Computed values

With HSE06, we obtain for Al2SnO5 [Pnma] a calculated Eg (direct) of 4.403 eV.
Experimentally, unstrained GaSe (hexagonal layered) has a smallest direct gap of 2.2 eV. With HSE06, we obtain for GaSe [P63/mmc] (on the lattice of GaTe) a calculated Eg (direct) of 0.642 eV.
Experimentally, SrTiO3 (Pm-3m) has a smallest direct gap of 3.75 eV (perovskite, ellipsometry). Calculations on cubic strontium titanium trioxide [Pm-3m] with r2SCAN0 yield a calculated Eg (direct) of 4.715 eV.
With HSE06@PBE, we obtain for LiAuI4 [P2_1/c] ((001) in-plane biaxial strain of +1.5%) a calculated Eg (direct) of 1.124 eV.